Within PBE+D3(BJ), NaInCl₄ in P3m1 is found to have a mass density of 3.180 g/cc, an average nearest-neighbour interatomic distance of 2.663 Å, a unit-cell parameter a of 4.425 Å, a c lattice constant of 8.609 Å and a Cl-site bond distance averaged over the first neighbor shell of 2.891 Å. Sn2HfGeP4 in Cm was studied in GGA-PBEsol, where its mass density equals 5.011 g/cc, its average nearest-neighbour interatomic distance equals 2.407 Å, its unit-cell parameter a equals 10.93 Å, its b-axis length equals 6.956 Å, its c lattice constant equals 6.388 Å and its β (conventional cell) equals 123.3 deg. TaNb₅N₆ in C2/m was studied in LDA, where its mass density equals 9.644 g/cc, its average nearest-neighbour interatomic distance equals 2.201 Å, its unit-cell parameter a equals 15.01 Å, its b-axis length equals 2.890 Å, its c lattice constant equals 5.790 Å and its β (conventional cell) equals 90.00 deg. Cu2AuCl3 in P-3m1 was studied in GGA-PBEsol, where its mass density equals 7.016 g/cc, its average nearest-neighbour interatomic distance equals 2.495 Å, its unit-cell parameter a equals 3.386 Å, its c lattice constant equals 10.26 Å and its Cu-site bond length averaged over the 6 nearest neighbours equals 2.459 Å. Within PBE+D3(BJ), In₄TeSeS₂ in P3m1 (remark: doubtful) is found to have a mass density of 5.239 g/cc and a c lattice constant of 16.52 Å. Within PBE+D3(BJ), BiSbSe₂ in P3m1 is found to have a mass density of 7.219 g/cc, an average nearest-neighbour interatomic distance of 2.894 Å, a unit-cell parameter a of 4.157 Å, a c lattice constant of 22.54 Å and a Se-site bond distance averaged over the first neighbor shell of 3.037 Å. Within GGA-PBE, LaCrGe₃ in P6₃/mmc (spins antiparallel between neighbouring (101̄0) planes) is found to have a mass density of 7.050 g/cc and an average nearest-neighbour interatomic distance of 2.635 Å. Ga3AlSb4 in Cm (Cm order with 46% unlike pairs) was studied in GGA-PBEsol, where its mass density equals 5.237 g/cc, its average nearest-neighbour interatomic distance equals 2.645 Å, its unit-cell parameter a equals 14.22 Å, its b-axis length equals 8.629 Å, its c lattice constant equals 10.32 Å and its β (conventional cell) equals 133.6 deg. SiSb in P6̄m2 was studied in GGA-PBEsol, where its mass density equals 5.854 g/cc, its average nearest-neighbour interatomic distance equals 3.078 Å, its unit-cell parameter a equals 3.141 Å, its c lattice constant equals 4.974 Å and its Si-site bond length averaged over the 12 nearest neighbours equals 3.110 Å. Within GGA-PBEsol, GdLaPd₄ in F4̄3m (ε_biax = +2% in the (001) plane) is found to have a mass density of 10.47 g/cc, an average nearest-neighbour interatomic distance of 2.839 Å, a shortest La–neighbor distance in the first coordination shell of 3.129 Å, a distance from lanthanum to the furthest atom in its first coordination sphere of 3.339 Å and an out-of-plane strain ε⊥ for the (001) orientation of -2.607 %. Within PBE+D3(BJ), VReS₃Te in P3m1 is found to have a mass density of 6.800 g/cc, an average nearest-neighbour interatomic distance of 2.419 Å, a unit-cell parameter a of 3.289 Å, a c lattice constant of 12.02 Å and a V-site bond length averaged over the 6 nearest neighbours of 2.502 Å. Experimentally, CsBiF6 (R-3) has a = 7.93, c = 8.27 Å (powder). CsBiF₆ in R3̄ was studied in GGA-PBE, where its mass density equals 4.457 g/cc, its average nearest-neighbour interatomic distance equals 2.183 Å, its c lattice constant equals 8.528 Å and its Bi-site bond length averaged over the 6 nearest neighbours equals 2.037 Å.